Simulation summary

Formula  Space group  Case  Functional  Remark  Result  measured
orthorhombic SiS2  -  -  HSE06+D3  -  calculated maximum gap around the Fermi energy 4.065 eV; calculated electronic gap between occupied and empty levels 4.065 eV  -
CdI2  -  Te_I defect in a sheet, 1 out of 24  HSE06 hybrid DFT  -  calculated maximum gap around the Fermi energy 2.417 eV; calculated electronic gap between occupied and empty levels 0.643 eV; total magnetization of the cell 1 Bohr magnetons; highest spin magnetic moment among all atomic sites 0.446 Bohr magnetons  -
tetragonal CsCaP  P4/nmm  Sc_Ca defect, 1 out of 8  AM05  -  calculated maximum gap around the Fermi energy 1.530 eV; calculated electronic gap between occupied and empty levels 0.000 eV  -
rhombohedral perovskite LaAlO3  -  Pb_La defect, 1 out of 8  HSE06 hybrid DFT  -  calculated maximum gap around the Fermi energy 4.472 eV; calculated electronic gap between occupied and empty levels 0.809 eV; total magnetization of the cell 1 Bohr magnetons; highest spin magnetic moment among all atomic sites 0.204 Bohr magnetons  undoped LaAlO3 (R-3c): band gap = 5.6 eV (single crystal, optical measurement)
tetragonal Cs3CoCl5  I4/mcm  neutral Cu_i defect, 36 atoms per supercell  HSE06 hybrid DFT  doubtful  calculated maximum gap around the Fermi energy 1.062 eV  -
rhombohedral Mg2YBiO6  R3  -  HSE06 hybrid DFT  -  calculated maximum gap around the Fermi energy 3.575 eV; calculated electronic gap between occupied and empty levels 3.405 eV  -
MgCd4SeTe4  Cm  neutral Kr interstitial, 30-atom cell  HSE06@PBE  -  calculated maximum gap around the Fermi energy 1.535 eV; calculated electronic gap between occupied and empty levels 1.535 eV  -
trigonal Ga6Se5S  P3m1  -  r2SCAN meta-GGA  -  calculated maximum gap around the Fermi energy 1.481 eV; calculated electronic gap between occupied and empty levels 1.481 eV  -
orthorhombic ZnGeO3  Pnma  P_Zn defect, 25% P substitution  HSE06 hybrid DFT  doubtful: the cells may differ in a second way, such as a distortion that only some of them made, so their differences needn't come from the stated change  calculated maximum gap around the Fermi energy 0.985 eV; calculated electronic gap between occupied and empty levels 0.848 eV  -
In8P5As3  Cm  Fe substituting for In (site 5 of 6), 1 in 16  evGW@r2SCAN  doubtful: the step to a band edge, which was taken from another method's bands, may not hold here  calculated maximum gap around the Fermi energy 0.656 eV; calculated electronic gap between occupied and empty levels 0.656 eV  -
Pb6SnSSe6  Cm  neutral Pb vacancy (site 4 of 6), 42-atom cell  r2SCAN+rVV10  -  calculated maximum gap around the Fermi energy 0.568 eV; calculated electronic gap between occupied and empty levels 0.000 eV  -
chalcopyrite CuBSe2  I-42d  Pd_Cu defect, 10% Pd substitution  r2SCAN+D3(BJ)  -  calculated maximum gap around the Fermi energy 1.210 eV; calculated electronic gap between occupied and empty levels 0.112 eV  -